Simulation summary

crystal & space group & case & method & volume [Å³ per atom] & lab value \\
\hline
β-BaHfO$_{8}$P$_{2}$ & - & - & BEEF-vdW & 15 & - \\
CaInMgZn$_{2}$ & I$\bar{4}$m2 & - & PET-MAD-S 1.6 (machine-learned potential) & 22 & - \\
AgPtW & P4/nmm & +1.2% biaxial strain in the (001) plane & DFT-HSE06 & 16 & - \\
RhSn & P6$_{3}$/mmc & - & DFT-r2SCAN & 19 & RhSn (P213): volume = 16.92 Å³/atom (diffraction) \\
CrF$_{6}$Sb & R$\bar{3}$ & - & PBEsol0 & 16 & - \\
ZnHgO2 & C2/c & -4.5% biaxial strain in the (001) plane & CHGNet 0.3.0 (machine-learned potential) & 14 & - \\
CsNaS & P4/nmm & - & DFT-PBEsol & 29 & volume = 30.43 Å³/atom (diffraction) \\
ordered Hg$_{0.25}$Cd$_{0.75}$O & Pmmm & +3% uniaxial strain along [010] & DFT-PBEsol & 13 & - \\
NiAs-type IrSn & P63/mmc & - & MACE-MPA-0 (machine-learned potential) & 20 & volume = 19.05 Å³/atom (diffraction) \\
BGaInP$_{3}$ & P6$_{3}$mc & - & r2SCAN+rVV10 & 19 & - \\
CaZrN2 & R-3m & at 12 GPa & TM & 12 & - \\
CuPd$_{2}$Zn$_{5}$ & I4/mmm & - & DFT-PBEsol & 13 & - \\
fergusonite lutetium niobate & C2/c & +2.4% uniaxial strain along [100] & DFT-PBEsol & 12 & - \\
AsBiK$_{2}$Li$_{4}$ & Pmm2 & - & rSCAN & 26 & - \\
O$_{3}$Pd$_{4}$S & I$\bar{4}$2m & - & DFT-PBEsol & 14 & - \\
S$_{4}$SrW & I4$_{1}$/a & - & DFT (LDA) & 24 & - \\
ordered Sc$_{2}$In$_{0.5}$Al$_{0.5}$ & P$\bar{6}$m2 & - & r2SCAN+SOC & 22 & - \\
Cu$_{2}$RhSn & C2/m & - & HISS & 14 & - \\
Pd7In & Fm-3m & - & revTPSS & 15 & - \\
ordered Ge$_{0.125}$Si$_{0.875}$ & Pmm2 & - & DFT-r2SCAN & 20 & - \\
HgBr2 & P3m1 & - & rVV10 & 30 & HgBr2 (Cmc21): volume = 32.73 Å³/atom (diffraction) \\
As$_{3}$BGaIn & Cm & - & DFT-PBEsol & 21 & - \\
Ra3CaO4 & Cmmm & - & PET-MAD-S 1.6+D3(BJ) (machine-learned potential) & 21 & - \\
CoMn$_{2}$Pt & P4/mmm & - & optB86b-vdW & 12 & - \\